First-principles data

[r²SCAN] K2W3O12Te (No. 14): V/N = 15.1 Å^3/atom [lab value: volume = 15.08 Å³/atom (diffraction)]